Computed values

[DFT (PBE)] Cu4SbAs (No. 99), under +2.25% of biaxial strain in the (001) plane: cell length a = 4.022 angstrom, length of lattice vector c = 5.930 angstrom
[DFT (PBEsol)] Ga3Al2As4Sb (No. 8), Si replacing As (SiAs) (site 2 of 4), 1 in 12: cell length a = 7.043 angstrom, unit cell dimension b = 4.071 angstrom, length of lattice vector c = 16.85 angstrom, average bond length at the dopant site (4 nearest neighbors) = 2.404 angstrom, relative change in volume per atom = -0.729 %
[DFT (PBEsol)] scandium titanium oxide Sc2Ti2O7 (No. 12), Pb replacing Sc (PbSc), 25% Pb: cell length a = 6.462 angstrom, unit cell dimension b = 8.976 angstrom, length of lattice vector c = 5.194 angstrom, average bond length at the dopant site (6 nearest neighbors) = 2.299 angstrom, relative change in volume per atom = 4.013 %
[DFT (PBEsol)] Zr2CS MAX phase (P63/mmc), Cl substituting for C, 1 in 8: cell length a = 3.427 angstrom, length of lattice vector c = 12.10 angstrom, average bond length at the dopant site (6 nearest neighbors) = 2.505 angstrom, relative change in volume per atom = 2.242 %
[r2SCAN meta-GGA] hafnium titanium nitride Hf2Ti3N5 (No. 139): cell length a = 3.096 angstrom, length of lattice vector c = 21.83 angstrom
[DFT (PBEsol)] Ga4Al2N3P3 (P3m1), Si substituting for Ga (site 1 of 4), 1 in 12: cell length a = 3.507 angstrom, length of lattice vector c = 17.34 angstrom, ⟨dNN⟩ at the dopant site = 1.763 angstrom, relative change in volume per atom = 0.318 %
[DFT (PBEsol)] hafnium titanium selenide Hf3TiSe8, 2D sheet: cell length a = 3.657 angstrom, unit cell dimension b = 12.65 angstrom, thickness between the outermost atoms = 3.208 angstrom
[DFT (PBEsol)] tin silicide SnSi2 (No. 139): cell length a = 3.335 angstrom, length of lattice vector c = 10.18 angstrom, density ρ = 5.128 g/cm^3, mean NN distance = 2.667 angstrom, minimum interatomic distance = 2.512 angstrom
[DFT (PBE)] B2Te5 (I4/m), Zn substituting for B, 25% Zn: cell length a = 7.843 angstrom, length of lattice vector c = 6.399 angstrom, average bond length at the dopant site (4 nearest neighbors) = 2.622 angstrom, relative change in volume per atom = 0.272 %
[DFT (PBEsol)] HfSn2SiO8 (No. 65), N replacing O (NO) (next to 1 Si), 1 in 16: cell length a = 6.526 angstrom, unit cell dimension b = 6.563 angstrom, length of lattice vector c = 6.214 angstrom, ⟨dNN⟩ at the dopant site = 1.868 angstrom, relative change in volume per atom = 0.171 %
[DFT (PBEsol)] Si3H, sheet: cell length a = 3.824 angstrom, thickness between the outermost atoms = 10.07 angstrom
[DFT (PBE)] Pb (metallic lead), (0001)-oriented film, about 15 Å thick: cell length a = 3.506 angstrom, mean NN distance = 3.480 angstrom, thickness between the outermost atoms = 11.70 angstrom
[DFT (PBE)] yttrium scandium aluminum nitride YSc2Al2N5 (No. 160): cell length a = 3.148 angstrom, length of lattice vector c = 38.18 angstrom
[r2SCAN meta-GGA] ruthenium boride Ru7B3 (No. 186): cell length a = 7.468 angstrom, length of lattice vector c = 4.711 angstrom; vs measured: a = 7.47, c = 4.71 Å (Ru7B3 type)
[DFT (PBEsol)] Au2S (Pn-3m): cell length a = 5.242 angstrom; vs measured: a = 5.021 Å (diffraction)
[DFT (PBEsol)] titanium platinum germanide TiPtGe (No. 119), under +0.8% of biaxial strain in the (001) plane (on the ordered crystal's own axes): cell length a = 4.218 angstrom, length of lattice vector c = 5.865 angstrom
[DFT (PBE)] zirconium titanium silicide ZrTi3Si4 (No. 6): cell length a = 5.101 angstrom, unit cell dimension b = 3.685 angstrom, length of lattice vector c = 6.676 angstrom
[DFT (PBEsol)] Li-Ag-Au compound Li2Ag3Au3 (No. 187), Ga replacing Li (GaLi) (site 2 of 2), 16.7% Ga: cell length a = 5.646 angstrom, length of lattice vector c = 4.677 angstrom, average bond length at the dopant site (12 nearest neighbors) = 2.842 angstrom, relative change in volume per atom = 0.425 %
[r2SCAN meta-GGA] barium strontium zirconium oxide BaSrZr2O6 (No. 121), Hf replacing Zr (HfZr), 1 in 8: cell length a = 5.847 angstrom, length of lattice vector c = 8.400 angstrom, average bond length at the dopant site (6 nearest neighbors) = 2.089 angstrom, relative change in volume per atom = -0.204 %
[r2SCAN meta-GGA] potassium tin oxide KSnO3 (No. 99): cell length a = 3.781 angstrom, length of lattice vector c = 5.780 angstrom
[DFT (PBE)] Si4Ge3C (P-43m): cell length a = 5.299 angstrom
[DFT (PBE)] indium gallium nitride In3Ga5N8 (No. 156): cell length a = 3.351 angstrom, length of lattice vector c = 21.97 angstrom
[DFT (PBEsol)] CeNi2GaP (Fmm2): cell length a = 5.627 angstrom, unit cell dimension b = 5.632 angstrom, length of lattice vector c = 9.559 angstrom, density ρ = 7.854 g/cm^3, mean NN distance = 2.421 angstrom, mean interatomic distance between phosphorus and its 5 nearest neighbouring atoms = 2.288 angstrom
[DFT (PBE)] scandium hafnium nitride ScHf4N5 (No. 87): cell length a = 7.172 angstrom, length of lattice vector c = 4.526 angstrom, density ρ = 11.83 g/cm^3, mean NN distance = 2.261 angstrom, minimum interatomic distance = 2.261 angstrom
[r2SCAN meta-GGA] HfTiO4 (hafnium titanate) (No. 12): cell length a = 12.63 angstrom, unit cell dimension b = 3.851 angstrom, length of lattice vector c = 6.761 angstrom, density ρ = 6.123 g/cm^3, mean NN distance = 1.903 angstrom, lattice angle β of the conventional cell = 106.7 °; vs measured: HfTiO4 (Pbcn): density 7.21 g/cm³
[DFT (PBEsol)] fluorite-type PtSn2 (No. 225), Ga replacing Sn (GaSn), 1 in 16: cell length a = 6.425 angstrom, average bond length at the dopant site (4 nearest neighbors) = 2.735 angstrom, relative change in volume per atom = -1.484 %
[DFT (PBEsol)] MgCd2ZnO4 (Pm), As substituting for O (next to 1 Cd, 1 Mg and 2 Zn), 25% As: cell length a = 6.178 angstrom, unit cell dimension b = 3.313 angstrom, length of lattice vector c = 6.306 angstrom, average bond length at the dopant site (4 nearest neighbors) = 2.523 angstrom, relative change in volume per atom = 16.86 %
[DFT (PBE)] Ba3TaTi2O9 (P-3m1), As substituting for O (next to 2 Ti), 1 in 18: cell length a = 5.842 angstrom, length of lattice vector c = 7.188 angstrom, average bond length at the dopant site (2 nearest neighbors) = 2.360 angstrom, relative change in volume per atom = 6.073 %
[DFT (PBEsol)] B20 RuGe (P213), As substituting for Ge, 1 in 16: cell length a = 4.836 angstrom, average bond length at the dopant site (13 nearest neighbors) = 2.794 angstrom, relative change in volume per atom = 0.305 %
[DFT (PBEsol)] zincblende gallium(III) phosphide (No. 216): cell length a = 5.437 angstrom, density ρ = 4.161 g/cm^3, mean NN distance = 2.354 angstrom, mean interatomic distance between phosphorus and its 4 nearest neighbouring atoms = 2.354 angstrom; vs measured: a = 5.451 Å (zincblende, 300 K), density 4.13 g/cm³ (cubic -43m)
[PBE+D3(BJ)] In2Ga2SSe3 (No. 156): cell length a = 3.855 angstrom, length of lattice vector c = 16.19 angstrom
[DFT (PBEsol)] barium manganese molybdenum oxide Ba2MnMoO6 (No. 225): cell length a = 8.023 angstrom; vs measured: a = 8.168 Å (295 K, neutron powder diffraction)